gamma AlTi
functional: PET-MAD-S 1.6 (machine-learned potential)
volume per atom: 16 Å³ per atom

orthorhombic WSnO5 (Pmc21, orthorhombic), +1.6% (100) biaxial strain, out-of-plane dimension fixed
functional: MACE-MPA-0 (machine-learned potential)
remark: doubtful: it relaxed to a cell whose proportions differ from the given one's by over 8%
⟨σ∥⟩ (tension positive): 1.183 GPa

In3GaN4 (Pm), +1.2% shear strain between [010] and [100]
functional: PBEsol0
calculated Eg^dir: 1.696 eV

orthorhombic Ni5Pt4Fe2Mn (Pmm2, orthorhombic), under biaxial strain of +2% in the (100) plane
functional: GGA-PBE
electronic density of states near the Fermi level (within about 0.4 eV): 0.895 states/eV per atom
near-EF spin polarization: -28.77 %
maximum atom-resolved spin moment: 3.426 Bohr magnetons

trigonal SnGe3 (P3m1, trigonal), uniaxially strained by -1.2% along [0001]
functional: LDA
E(ε) − E(0): 1.479 meV per atom
uniaxial normal stress (compression negative): -1.432 GPa

anti-K2NiF4-type Bi2Ca4O
functional: r²SCAN
B0: 50 GPa

tetragonal SnCuO2 (P4mm, tetragonal)
functional: rev-vdW-DF2
volume per atom: 16 Å³ per atom

rhombohedral VMnO3 (R3c, rhombohedral)
functional: GGA-PBEsol
E_form: -2.1 eV per atom

BaSnSO6 (F-43m)
functional: MACE-MPA-0 (machine-learned potential)
B0: 120 GPa

layered perovskite TiLaKO4, +2% (001) biaxial strain, out-of-plane dimension fixed
functional: GGA-PBEsol
calculated Eg^dir: 2.461 eV
experimental value: unstrained TiLaKO4 (P4/nmm): band gap 4.09 eV (powder)

rutile GeO2
functional: GGA-PBEsol
remark: doubtful: it includes the strain energy of another functional's geometry
energy relative to the P3221 phase: -141.3 meV per atom

wurtzite BAs (P63mc)
functional: GGA-PBEsol
lowest optical phonon frequency at Γ (imaginary shown as negative): 130.2 cm⁻¹
mean electronic dielectric constant ε∞: 9.716

rock-salt InN (Fm-3m, cubic)
functional: GGA-PBEsol
remark: doubtful
electronic density of states near the Fermi level (within about 0.2 eV): 0.020 states/eV per atom

monoclinic Pt8GeSi7 (Pm, monoclinic)
functional: GGA-PBE
electronic density of states near the Fermi level (within about 0.4 eV): 0.259 states/eV per atom

hexagonal Ta2CN (P-6m2, hexagonal)
functional: optB88-vdW
remark: without LO-TO splitting
ω_max(Γ): 663 cm⁻¹

tetragonal Sn2AgLaO6 (P4/mmm, tetragonal), at 8 gigapascals
functional: CHGNet 0.3.0 (machine-learned potential)
volume per atom: 13 Å³ per atom

HfO2 (P42/nmc), +1.5% biaxial strain in the (001) plane
functional: LDA
static dielectric constant κ: 88
experimental value: HfO2 (phase not stated): static permittivity 25 (gate dielectric)

trigonal HfWS3Te (P3m1, trigonal), at 2 gigapascals
functional: r2SCAN+D3(BJ)
unit cell dimension a: 3.456 angstrom
c: 12.09 angstrom
theoretical density: 7.788 g/cm^3
⟨dNN⟩: 2.517 angstrom
shortest bond length from Te to its first coordination sphere: 2.849 angstrom
distance from Te to its farthest first-shell neighbor: 2.849 angstrom

VNb3N4 (R-3m), at 16 GPa
functional: GGA-PBE
unit cell dimension a: 3.028 angstrom
c: 29.68 angstrom
theoretical density: 8.153 g/cm^3
⟨dNN⟩: 2.129 angstrom
shortest bond length from V to its first coordination sphere: 2.069 angstrom
distance from V to its farthest first-shell neighbor: 2.069 angstrom

bcc Cs
functional: optB88-vdW
volume per atom: 80 Å³ per atom
experimental value: volume 111.66 Å³/atom (78 K, diffraction)

Mg2SnSiO6 (R3), +3% biaxial strain in the (0001) plane
functional: GGA-PBE
effective mass of electrons: 0.34 m_e

hexagonal NiCoPd2 (P-6m2, hexagonal), with the lattice vectors of Fe2CoNi
functional: GGA-PBEsol
remark: doubtful
electronic density of states near the Fermi level (within about 0.2 eV): 1.095 states/eV per atom
near-EF spin polarization: -65.94 %

rhombohedral In5PBiSb3 (R3m, rhombohedral)
functional: PET-MAD-S 1.6 (machine-learned potential)
volume per atom: 34 Å³ per atom

B2 AlCo, uniaxially strained by +1% along [111]
functional: MACE-MPA-0 (machine-learned potential)
E(ε) − E(0): 1.170 meV per atom
uniaxial normal stress (compression negative): 3.195 GPa